First-principles data

Calculations on titanium orthosilicate [Cmmm] (uniaxial strain ∥ [001]: -1%) with PBE0 yield a theoretical E_g (direct) of 3.357 eV. With HSE06@PBE, we obtain for GaIn3Se2S2 [P3m1] (under biaxial strain of +3% in the (0001) plane, other dimensions fixed) a theoretical E_g (direct) of 0.800 eV. With HSE06@PBE, we obtain for NaIO2Cl2 [Cmcm] a theoretical E_g (direct) of 4.109 eV. With MS2, we obtain for GeTiO3 [P4mm] a theoretical E_g (direct) of 2.940 eV. With DFT-PBE, we obtain for VHf2AlO8 [I-4] (biaxial ε_∥ = +2.4%, (001) plane) a theoretical E_g (direct) of 1.697 eV. Calculations on LaAgOSe [I41md] (at 4 GPa) with BLYP yield a theoretical E_g (direct) of 1.329 eV. With PBE0@PBE, we obtain for alpha-Sr3P2O8 (biaxial ε_∥ = +1.6%, (0001) plane) a theoretical E_g (direct) of 8.557 eV. Calculations on a nanosheet of MoSTe (-2% uniaxial strain along the shortest lattice vector) with LDA (VWN) yield a theoretical E_g (direct) of 1.476 eV. Calculations on Al6Cd4O12S [I-43m] (uniaxial strain ∥ [111]: -2%) with HSE06@PBE yield a theoretical E_g (direct) of 4.286 eV. With DFT-r2SCAN, we obtain for TiHfPb2O6 [Pmm2] a theoretical E_g (direct) of 2.763 eV. With PBE+D3(BJ), we obtain for silica [Cc] (external pressure of 2 GPa) a theoretical E_g (direct) of 5.840 eV. Measurements on SiO2 (P42/mnm) at ambient pressure find an optical gap of 8.75 eV (single crystal, 290 K, optical absorption threshold). With DFT-PBEsol, we obtain for PbSi2C3 [P6_3mc] (biaxial ε_∥ = +3%, (11-20) plane) (remark: doubtful: the gap is so narrow that the bands may be crossed or inverted) a theoretical E_g (direct) of 0.501 eV.